Simulation summary

Task: estimate the SOGGA result for In2GaAlN4 (P-42m).
Answer: computed width of the largest electronic gap close to E<sub>F</sub> 0.755 eV and computed energy separation between the highest filled and lowest empty states 0.755 eV

Q: What does PBEsol+D3 give for F replacing Cl (2-fold site) in RbCl<sub>3</sub> (R-3m) (dopant: F, 4.17%) (remark: doubtful: the cells may differ in a second way, such as a distortion that only some of them made, so their differences needn't come from the stated change)?
A: The computed width of the largest electronic gap close to E<sub>F</sub> is 1.429 eV and the computed energy separation between the highest filled and lowest empty states is 1.429 eV.

Q: What does HSE give for Ga substituting for Si in chalcopyrite ZnSiAs2 (I-42d) (12.5% Ga)?
A: The computed width of the largest electronic gap close to E<sub>F</sub> is 1.810 eV and the computed energy separation between the highest filled and lowest empty states is 0.000 eV.
In the lab, undoped ZnSiAs2 (I-42d) shows a band gap of 1.7 eV.

Task: estimate the HSE result for Cs_Rb (site 3 of 3) in Sn2Zn2KRb3 (Pm, monoclinic) (1-in-12 replacement).
Answer: computed width of the largest electronic gap close to E<sub>F</sub> 0.793 eV and computed energy separation between the highest filled and lowest empty states 0.793 eV

Task: estimate the r²SCAN result for N replacing S (3-fold site) in CoS<sub>2</sub>Cl<sub>2</sub> (C2/m) (1 out of 12).
Answer: computed width of the largest electronic gap close to E<sub>F</sub> 0.441 eV and computed energy separation between the highest filled and lowest empty states 0.000 eV

Task: estimate the r²SCAN result for GeSi<sub>5</sub> (Pmn2<sub>1</sub>).
Answer: computed width of the largest electronic gap close to E<sub>F</sub> 0.713 eV and computed energy separation between the highest filled and lowest empty states 0.713 eV

Task: estimate the r²SCAN+rVV10 result for Co replacing Ni in rhombohedral La<sub>2</sub>MnNiO<sub>6</sub> (1 out of 4) (remark: doubtful: the run may have ended in a false, metastable or unconverged electronic or spin state).
Answer: computed width of the largest electronic gap close to E<sub>F</sub> 0.605 eV and computed energy separation between the highest filled and lowest empty states 0.000 eV
In experiments on undoped La2MnNiO6 (phase not stated), the band gap is 1.08 eV (direct).

Task: estimate the r²SCAN+SOC result for Te replacing Se in zinc-blende ZnSe (1 out of 16).
Answer: computed width of the largest electronic gap close to E<sub>F</sub> 1.667 eV and computed energy separation between the highest filled and lowest empty states 1.667 eV
Experimentally, undoped ZnSe (F-43m) has a band gap of 2.7 eV (bulk).

Task: estimate the HSE result for a neutral Ca vacancy in KCaCl<sub>3</sub> (Cmcm) (supercell size: 30 atoms) (remark: doubtful: the cell, or its vacuum, may be too small for this result).
Answer: computed width of the largest electronic gap close to E<sub>F</sub> 4.636 eV, computed energy separation between the highest filled and lowest empty states 1.681 eV and largest local magnetic moment (spin contribution) 0.389 Bohr magnetons

Q: What does DD-r²SCANH give for HgZn<sub>3</sub>S<sub>3</sub>Te (Cm)?
A: The computed width of the largest electronic gap close to E<sub>F</sub> is 1.204 eV and the computed energy separation between the highest filled and lowest empty states is 1.204 eV.

Task: estimate the LDA result for a neutral missing chlorine atom in RbLi2InCl6 (R-3) (simulation box of 30 atoms).
Answer: computed width of the largest electronic gap close to E<sub>F</sub> 2.288 eV and computed energy separation between the highest filled and lowest empty states 0.257 eV

Q: What does DD-r²SCANH give for MgCd<sub>4</sub>HgTe<sub>6</sub> (Cm)?
A: The computed width of the largest electronic gap close to E<sub>F</sub> is 1.507 eV and the computed energy separation between the highest filled and lowest empty states is 1.507 eV.

Q: What does sX-LDA give for Mg<sub>3</sub>IrO<sub>6</sub> (R-3) (remark: not the ground state)?
A: The computed width of the largest electronic gap close to E<sub>F</sub> is 1.504 eV, the computed energy separation between the highest filled and lowest empty states is 1.504 eV and the largest local magnetic moment (spin contribution) is 1.901 Bohr magnetons.

Task: estimate the r²SCAN result for Cd replacing Zn in Cu<sub>2</sub>ZnSiSe<sub>4</sub> (Pmn2<sub>1</sub>) (dopant: Cd, 25%).
Answer: computed width of the largest electronic gap close to E<sub>F</sub> 0.884 eV and computed energy separation between the highest filled and lowest empty states 0.884 eV
In the lab, Cu2ZnSiSe4 (Pmn21) shows a band gap of 2.35 eV (roughly, a direct gap, at room temperature, by electrolyte electroreflectance, on a single crystal).

Task: estimate the HSE06+D3(BJ) result for ZrPtS<sub>2</sub>Se<sub>2</sub> (P-3m1).
Answer: computed width of the largest electronic gap close to E<sub>F</sub> 0.343 eV and computed energy separation between the highest filled and lowest empty states 0.343 eV

Q: What does DD-RSH-CAM give for Al replacing Cd in Cs<sub>2</sub>CdI<sub>4</sub> (P2<sub>1</sub>/m) (1 out of 4) (remark: doubtful)?
A: The computed width of the largest electronic gap close to E<sub>F</sub> is 2.582 eV.

Task: estimate the M08-HX result for Pd substituting for Ni in ilmenite NiTiO3 (R-3) (1 in 8) (remark: not the ground state; doubtful: the run may have ended in a false, metastable or unconverged electronic or spin state).
Answer: computed width of the largest electronic gap close to E<sub>F</sub> 6.434 eV, computed energy separation between the highest filled and lowest empty states 6.434 eV and M<sub>tot</sub> per cell 12 Bohr magnetons

Q: What does HISS give for Se replacing Ag (site 1 of 2) in Ag<sub>3</sub>PS<sub>4</sub> (Pmn2<sub>1</sub>) (1 out of 12)?
A: The computed width of the largest electronic gap close to E<sub>F</sub> is 1.863 eV, the computed energy separation between the highest filled and lowest empty states is 1.125 eV, the M<sub>tot</sub> per cell is 1 Bohr magnetons and the largest local magnetic moment (spin contribution) is 0.327 Bohr magnetons.
As measured, undoped Ag3PS4 (Pmn21) has a band gap of 2.43 eV (powder, diffuse reflectance).

Task: estimate the DD-PBE0 result for Ti replacing Y in YCu<sub>2</sub>BiO<sub>2</sub>Se<sub>2</sub> (P4mm) (1 out of 4).
Answer: computed width of the largest electronic gap close to E<sub>F</sub> 0.855 eV, computed energy separation between the highest filled and lowest empty states 0.855 eV, M<sub>tot</sub> per cell 0.999 Bohr magnetons and largest local magnetic moment (spin contribution) 0.804 Bohr magnetons

Task: estimate the GGA-PBEsol result for a neutral Se vacancy (site 2 of 2) in MgCdSe<sub>2</sub> (Pmc2<sub>1</sub>) (supercell size: 32 atoms).
Answer: computed width of the largest electronic gap close to E<sub>F</sub> 1.834 eV and computed energy separation between the highest filled and lowest empty states 1.834 eV

Task: estimate the HSE06+D3(BJ) result for CdHg2S2Se (C2).
Answer: computed width of the largest electronic gap close to E<sub>F</sub> 1.714 eV and computed energy separation between the highest filled and lowest empty states 1.714 eV

Task: estimate the r²SCAN+D3(BJ) result for a neutral I vacancy (site 2 of 2) in ZrS<sub>2</sub>I<sub>2</sub> (P-1) (supercell size: 30 atoms).
Answer: computed width of the largest electronic gap close to E<sub>F</sub> 0.912 eV and computed energy separation between the highest filled and lowest empty states 0.425 eV

Task: estimate the r²SCAN+D3(BJ)-ATM result for Si replacing As in AlB<sub>3</sub>P<sub>3</sub>As (Pm) (1 out of 8).
Answer: computed width of the largest electronic gap close to E<sub>F</sub> 0.308 eV and computed energy separation between the highest filled and lowest empty states 0.000 eV

Q: What does DD-RSH-CAM give for a neutral S vacancy (site 2 of 6) in Mg3Cd2HgS6 (Cm) (36-atom cell)?
A: The computed width of the largest electronic gap close to E<sub>F</sub> is 3.582 eV and the computed energy separation between the highest filled and lowest empty states is 3.582 eV.

Task: estimate the HSE06+D3(BJ) result for WMo<sub>2</sub>S<sub>3</sub>Se<sub>3</sub> (P3m1).
Answer: computed width of the largest electronic gap close to E<sub>F</sub> 1.245 eV and computed energy separation between the highest filled and lowest empty states 1.245 eV

Q: What does DSH+SOC give for Br substituting for Cl in Cs2CdSnCl6 (Fm-3m) (1 in 18)?
A: The computed width of the largest electronic gap close to E<sub>F</sub> is 3.667 eV and the computed energy separation between the highest filled and lowest empty states is 3.667 eV.

Q: What does GGA-PBEsol give for Ga<sub>2</sub>Al<sub>9</sub>InP<sub>6</sub>Sb<sub>6</sub> (P1) (intermediate pair configuration)?
A: The computed width of the largest electronic gap close to E<sub>F</sub> is 0.450 eV and the computed energy separation between the highest filled and lowest empty states is 0.450 eV.

Q: What does HISS give for a neutral Cd vacancy (site 5 of 5) in Cd<sub>5</sub>HgSeTe<sub>5</sub> (P3m1) (supercell size: 36 atoms) (remark: doubtful)?
A: The computed width of the largest electronic gap close to E<sub>F</sub> is 0.949 eV, the M<sub>tot</sub> per cell is 0.500 Bohr magnetons and the largest local magnetic moment (spin contribution) is 0.070 Bohr magnetons.

Q: What does LDA give for a neutral H vacancy (site 2 of 2) in HfTeH<sub>2</sub> (R3m) (supercell size: 64 atoms)?
A: The computed width of the largest electronic gap close to E<sub>F</sub> is 0.421 eV and the computed energy separation between the highest filled and lowest empty states is 0.000 eV.

Q: What does DD-PBE0 give for a neutral Al vacancy in Al<sub>2</sub>SnO<sub>5</sub> (Cmcm) (supercell size: 48 atoms)?
A: The computed width of the largest electronic gap close to E<sub>F</sub> is 3.604 eV, the computed energy separation between the highest filled and lowest empty states is 3.604 eV, the M<sub>tot</sub> per cell is 3 Bohr magnetons and the largest local magnetic moment (spin contribution) is 0.785 Bohr magnetons.

Task: estimate the M08-HX result for Ga replacing Zn in BeZnTe<sub>2</sub> (I-42d) (1 out of 8).
Answer: computed width of the largest electronic gap close to E<sub>F</sub> 1.777 eV and computed energy separation between the highest filled and lowest empty states 0.000 eV

Task: estimate the DD-PBE0 result for a neutral Te vacancy in MgTl<sub>2</sub>SiTe<sub>4</sub> (I-42m) (supercell size: 32 atoms).
Answer: computed width of the largest electronic gap close to E<sub>F</sub> 0.843 eV and computed energy separation between the highest filled and lowest empty states 0.843 eV